Simulation summary

Within HSE06, Ag5Sn in C2 (remark: doubtful: this method may have relaxed the cell to another structure than the given one) is found to have a frequency of the lowest Γ-point optical mode (negative values denote imaginary frequencies) of 59.48 cm⁻¹.

Within r²SCAN, InSi3C3N in Pm (remark: doubtful) is found to have a direction-averaged hole mass mh (harmonic mean) of 0.617 m₀.

Within MACE-MPA-0 (machine-learned potential), ordered KAgSe0.5Te0.5 in P-6m2 is found to have a B0 of 22 GPa.

CaGa2Se4 in P-42m was studied in PET-OMAD-S+D3(BJ) (machine-learned potential), where its elastic stiffness coefficient c11 equals 44.80 GPa, its elastic stiffness coefficient c12 equals 51.11 GPa, its elastic stiffness coefficient c13 equals 25.23 GPa, its elastic stiffness coefficient c33 equals 40.92 GPa and its elastic stiffness coefficient c44 equals -46.67 GPa.

Within r2SCAN+D3(BJ), SnTa in Cmmm is found to have a volume per atom of 22.7 Å³/atom.

Within HSE06, ordered Ga0.6Al0.4As0.6P0.4 in Cm (+2.25% shear, axes [001] and [010]) is found to have a frequency of the lowest Γ-point optical mode (negative values denote imaginary frequencies) of 74.67 cm⁻¹.

Within PET-OMat-S (machine-learned potential), Al4PNSb2 in P-4m2 is found to have a B0 of 72 GPa.

L12 LaSn3 in Pm-3m was studied in r²SCAN (remark: doubtful), where its intrinsic resistivity at 300 K equals 26.8 μΩ·cm. When it is measured, the resistivity is 19.5 μΩ cm (AuCu3 type, single crystal, 300 K, four-probe dc).

CaSb2HfO6 in R3 was studied in PBEsol, where its direction-averaged hole mass mh (harmonic mean) equals 4.647 m₀.

FeYOSe2 in C2/m was studied in PBEsol+DMFT, where its calculated band gap equals 0.00 eV.

Within r²SCAN, LiNbO3-type TiMgO3 in R3c (-1.5% uniaxial deformation along [0001], cell otherwise fixed) is found to have an E(ε) − E(0) of 2.362 meV atom⁻¹ and a uniaxial stress (+ tensile, − compressive) of -4.467 GPa.

SnGa2MgN4 in I-42m was studied in WC, where its calculated band gap equals 1.24 eV.

Within r²SCAN, K2GeClBr3 in Immm is found to have a formation energy per atom of -1.52 eV per atom.

Au2HfSr in P4/mmm (using the SrHfPd2 cell parameters) was studied in r²SCAN, where its mean distance to the closest neighbouring atom equals 2.949 angstrom and its mean distance between the gold site and the 5 closest atoms equals 2.868 angstrom.

Within optB88-vdW, Bi2SnAu2 in P21/m is found to have a calculated band gap of 0.00 eV.

Within r²SCAN, W6Ti in R-3m is found to have a basal-plane resistivity due to electron-phonon scattering at room temperature of 5.223 μΩ·cm, a phonon contribution to the c-axis resistivity at room temperature of 6.708 μΩ·cm, an electron-phonon interaction constant lambda of 0.170 and an electron mean free path (EMFP) at room temperature of 21.80 nm.

LaNi3Cu2 in Cmmm was studied in MACE-MPA-0 (machine-learned potential), where its B0 equals 108 GPa.

GaIrO4 in I41md was studied in r²SCAN, where its formation energy per atom equals -1.35 eV per atom.

NiRuW2 in Pmm2 (+1% axial strain in the [001] direction) was studied in HSE06, where its average Fermi velocity equals 4.325 10⁵ m/s, its E(ε) − E(0) equals 1.567 meV atom⁻¹ and its uniaxial stress (+ tensile, − compressive) equals 3.694 GPa.

HgK2SiSe4 in I-42m was studied in r²SCAN, where its a equals 8.028 angstrom, its c lattice constant equals 6.858 angstrom, its calculated density equals 4.679 g/cm³, its mean distance to the closest neighbouring atom equals 2.612 angstrom, its shortest K nearest-neighbour distance equals 3.330 angstrom and its maximum distance from K to its first-shell neighbors equals 4.014 angstrom.

monoclinic HfO2 in P21/c (+1% axial strain in the [001] direction) was studied in PBEsol, where its volume per atom equals 11.3 Å³/atom. When unstrained HfO2 (P21/c) is measured, the volume is 11.53 Å³/atom (diffraction).

Within HSE06, Cu2Ag4Sc2B in I4/mmm (using the Sc2Rh4Cu2B cell parameters) is found to have a calculated band gap of 0.00 eV.

Within PBEsol, ordered Sr0.5Ca0.5ZnSn in P3m1 (remark: without LO-TO splitting) is found to have an ω_max(Γ) of 194 cm⁻¹.

Within LDA, Ga2InSb2As in Imm2 is found to have a formation energy per atom of -0.16 eV per atom.